compound	space group	theory	average volume per atom [Å³ per atom]	experiment
Co<sub>3</sub>AgPd<sub>2</sub>Sb<sub>6</sub>	R-3, #148	r²SCAN	19	-
Ti2W2Co2NiPt	Cmmm	optPBE-vdW	14	-
HfMoN<sub>2</sub>	Pnma, #62	PBEsol	11	-
ordered Ba<sub>0.5</sub>Sr<sub>0.5</sub>Te	R-3m, #166	PBEsol	39	-
cesium copper tribromide	I4/mmm, #139	r²SCAN	31	CsCuBr3 (C2221): volume 30.98 Å³/atom (diffraction)
Ti<sub>2</sub>VS<sub>3</sub>	P6<sub>3</sub>22, #182	PET-OMat-S (machine-learned potential)	14	-
chalcopyrite cadmium tin arsenide	-	r²SCAN	28	-
Pt<sub>2</sub>ZnGa<sub>2</sub>	P4/mbm, #127	PBEsol	15	-
FeNiSe<sub>4</sub>	C2/m, #12	r2SCAN+rVV10	19	-
CsKZnSn	Ama2, #40	PBEsol	38	-
Sc4Pd4SnPb	P4/m	SevenNet-0 (machine-learned potential)	20	-
InAlGa₂P₃As	Pm, No. 6	PBEsol	22	-
Co<sub>5</sub>Pt<sub>6</sub>Ni	Immm, #71	EAM (force field)	13	-
ScZn<sub>2</sub>	P6/mmm, #191	PBEsol	17	-
Hf<sub>5</sub>TiRh<sub>8</sub>In<sub>2</sub>	P2/m, #10	r²SCAN	17	-
Sc5CuSe2S6	R3m	PBEsol	21	-
PbClBr	Pnma, #62	HSE06	29	-
Sb<sub>4</sub>S<sub>2</sub>SeTe<sub>3</sub>	Cm, #8	PET-OMAD-S+D3(BJ) (machine-learned potential)	26	-
KMgZn<sub>3</sub>Bi<sub>3</sub>	R3m, #160	r²SCAN	29	-
VHf<sub>2</sub>TaC<sub>4</sub>	R-3m, #166	r²SCAN	11	-
In<sub>8</sub>N<sub>4</sub>P<sub>2</sub>SbAs	Cm, #8	r²SCAN	21	-
ScNiCu	Cmcm	PBEsol	14	-
wurtzite HgSe	P63mc	mBEEF	30	HgSe (F-43m): volume 27.98 Å³/atom (diffraction)
SnPbGe<sub>4</sub>Si<sub>10</sub>	Amm2, #38	GFN1-xTB (tight binding)	24	-
NiCu<sub>2</sub>AgAl	Pm, #6	PBEsol	13	-
Zr<sub>2</sub>Ru<sub>2</sub>IrRh<sub>3</sub>	Fmmm, #69	r²SCAN	15	-
Mg2YGa4	C2/c	PET-OMat-S (machine-learned potential)	20	-
Ru<sub>5</sub>Si	P2/m, #10	r²SCAN	13	-
Y<sub>6</sub>RuSb<sub>2</sub>	P-62m, #189	r²SCAN	27	-
Ta<sub>5</sub>Ru<sub>7</sub>	P-3m1, #164	PBEsol	15	-
Zr<sub>3</sub>Pd<sub>5</sub>	P4/mmm, #123	PET-OMat-S (machine-learned potential)	18	-
NbCoCuIn	F-43m, #216	r2SCAN+rVV10	14	-